When a (110) slab of Ag4Au (space group I4/m) (d_slab = 9.1 Å) is calculated with hybrid DFT (HSE06), the calculated Eg is 0.00 eV.
When a Rb substitutional on K in a sheet of KOsOCl$_4$ (1 in 4) is calculated with mBEEF (remark: doubtful), the total spin magnetic moment of the cell is 2.667 Bohr magnetons.
When Al4GaBP6 (space group Cm) is calculated with hybrid DFT (HSE06), the average distance d_avg from Al to the 4 nearest atoms is 2.348 Å.
We ran DFT (r2SCAN) on carbon on the nitrogen site (C_N) (site 5 of 5) in NbZr3HfN5 (space group Cm) (substituted fraction x = 1/15) and found that its lattice parameter a is 5.578 Å, its b is 3.219 Å, its lattice parameter c is 13.22 Å, its ⟨dNN⟩ (dopant site, 6-fold coordination) is 2.209 Å and its relative change in volume per atom is 0.572 %.
When Cr3RbCs2Se6 (space group Cm) is calculated with hybrid DFT (HSE06), the modulus of rigidity (Hill average) is 28.05 GPa, the polycrystalline Young's modulus (Hill) is 69.83 GPa, the largest single-site spin moment (m_max) is 3.238 Bohr magnetons, the mixing energy relative to RbCrSe2 and CsCrSe2 in the R3m structure is 3.371 meV/atom, the polycrystalline Poisson's ratio ν (Hill average) is 0.245 and the polycrystalline longitudinal elastic wave velocity vl is 3.980 km s⁻¹.
When As substituting for Mo in scheelite-type SrMoO4 (space group I41/a) (1 in 4) is calculated with hybrid DFT (HSE06) (remark: doubtful: it includes the strain energy of another functional's geometry), the substitution energy is 5.42 eV.
When V2MoMn (space group P4/mmm) is calculated with HSEsol, the electronic DOS in a window of about ±0.4 eV centered on the Fermi energy is 0.463 states/eV per atom.
When CaAu5GaGe (space group Imm2) is calculated with DFT (LDA) (remark: doubtful: it includes the strain energy of another functional's geometry), the enthalpy of formation is -0.32 eV/atom.
When a (010) slab of HgCu2GeSSe3 (space group Cm) (d_slab = 16.1 Å) is calculated with HSE12s, the conduction band minimum below the vacuum level is 4.86 eV.
We ran DFT (PBEsol) on a (110) slab of zinc-blende indium(III) phosphide (d_slab = 14.5 Å) and found that its ionization energy is 5.18 eV. Measurements on the (110) surface of InP (F-43m) find an ionisation energy of 5.69 eV ((110) face, photoelectric threshold).
We ran DFT (r2SCAN) on calcium on the gallium site (Ca_Ga) in B2 GaCo (x_Ca = 6.25%) and found that its lattice parameter a is 2.869 Å, its ⟨dNN⟩ (dopant site, 8-fold coordination) is 2.600 Å and its relative change in volume per atom is 2.667 %.
We ran DFT (r2SCAN) on a (11-20) slab of CdTlSbBr6 (space group P312) (d_slab = 7.1 Å) and found that its conduction band minimum below the vacuum level is 3.67 eV.
We ran DFT (r2SCAN) on cadmium on the gallium site (Cd_Ga) (site 3 of 3) in Al5Ga3P5As3 (space group Cm) (substituted fraction x = 1/6) and found that its substitution energy is 1.54 eV.
When V substituting for Au in purple plague (AuAl2) (space group Fm-3m) (1 in 8) is calculated with DFT (PBEsol), the electronic DOS in a window of about ±0.4 eV centered on the Fermi energy is 0.398 states/eV per atom.
When TiWHf2O8 (space group Imm2) is calculated with DFT (PBEsol), the enthalpy of formation is -2.94 eV/atom.
When InPt4Ba (space group F-43m) is calculated with TASK (remark: doubtful), the electronic DOS in a window of about ±0.4 eV centered on the Fermi energy is 0.291 states/eV per atom.
When BiInMg (space group F-43m) is calculated with SG4, the modulus of rigidity (Hill average) is 13.91 GPa, the polycrystalline Young's modulus (Hill) is 37.44 GPa, the stiffness matrix element C11 is 70.88 GPa, the stiffness matrix element C12 is 25.47 GPa, the stiffness matrix element C44 is 9.90 GPa and the polycrystalline Poisson's ratio ν (Hill average) is 0.346.
When neutral palladium on the titanium site (Pd_Ti) in CuPdRhTi (space group Pmmm) (simulation box of 32 atoms) is calculated with hybrid DFT (HSE06), the electronic DOS in a window of about ±0.4 eV centered on the Fermi energy is 0.265 states/eV per atom.
We ran GAM on a neutral vacant hafnium site (Va_Hf) in HfBe2 (space group P6/mmm) (simulation box of 36 atoms) and found that its electronic DOS in a window of about ±0.4 eV centered on the Fermi energy is 0.531 states/eV per atom.
We ran DFT (PBEsol) on a (001) slab of gadolinium monobismuthide (space group Fm-3m) (d_slab = 12.6 Å) and found that its magnetic moment is 3.50 Bohr magnetons per atom.
When a 2D sheet of MnCuYTe3 (space group Cmcm) (2-layer) is calculated with rVV10, the electronic DOS in a window of about ±0.2 eV centered on the Fermi energy is 0.239 states/eV per atom, the spin polarization near the Fermi level is 11.16 % and the largest single-site spin moment (m_max) is 4.092 Bohr magnetons.
We ran MS1 on a (10-11)-oriented film of magnesium diboride (thickness ≈ 11 Å, Au substituted for the outermost Mg) and found that its electronic DOS in a window of about ±0.2 eV centered on the Fermi energy is 0.142 states/eV per atom.
When silicon on the indium site (Si_In) in ordered In0.5Ga0.5F3 (space group R-3) (substituted fraction x = 1/4) is calculated with optB88-vdW (remark: doubtful), the total spin magnetic moment of the cell is 0.000 Bohr magnetons and the largest single-site spin moment (m_max) is 0.000 Bohr magnetons.
We ran DFT (r2SCAN) on zinc on the germanium site (Zn_Ge) in V5B2Ge (space group Fmmm) (substituted fraction x = 1/4) and found that its lattice parameter a is 8.186 Å, its b is 8.187 Å, its lattice parameter c is 10.83 Å, its ⟨dNN⟩ (dopant site, 10-fold coordination) is 2.536 Å and its relative change in volume per atom is 0.163 %.
We ran HSEsol on a neutral vacant silicon site (Va_Si) in CoSc2Si2 (space group P4/mbm) (simulation box of 30 atoms) and found that its electronic DOS in a window of about ±0.4 eV centered on the Fermi energy is 0.504 states/eV per atom.
We ran hybrid DFT (HSE06) on a (11-20) slab of AlNiPtCo (space group R3m) (d_slab = 6.7 Å) (remark: doubtful: it includes the strain energy of another functional's geometry) and found that its E_surf is 1.42 J m⁻².
We ran DFT (PBEsol) on a (010) slab of Cd3O2S (space group Cc) (d_slab = 17.0 Å) and found that its conduction band minimum below the vacuum level is 5.53 eV.
We ran DFT (LDA) on Hf2As (space group P-62m) and found that its electronic DOS in a window of about ±0.2 eV centered on the Fermi energy is 0.798 states/eV per atom.
We ran DFT (LDA) on palladium on the copper site (Pd_Cu) in Cu2Ti (space group Fd-3m) (substituted fraction x = 1/16) and found that its electronic DOS in a window of about ±0.4 eV centered on the Fermi energy is 1.186 states/eV per atom, its spin polarization near the Fermi level is 31.91 %, its total spin magnetic moment of the cell is 11.8 Bohr magnetons and its largest single-site spin moment (m_max) is 1.201 Bohr magnetons.
We ran DFT (r2SCAN) on Pt4Fe3Ti2 (space group C2/m) (remark: without LO-TO splitting) and found that its highest phonon wavenumber at q = 0 (without LO–TO splitting) is 259 cm⁻¹.
We ran DFT (PBEsol) on the neutral germanium self-interstitial (Ge_i) in MgCaGe (space group P4/nmm) (simulation box of 48 atoms) and found that its calculated HOMO-LUMO gap is 0.000 eV.
When a (100) slab of VCuK2S4 (space group Fddd) (d_slab = 5.3 Å) is calculated with HSEsol, the conduction band minimum below the vacuum level is 3.13 eV.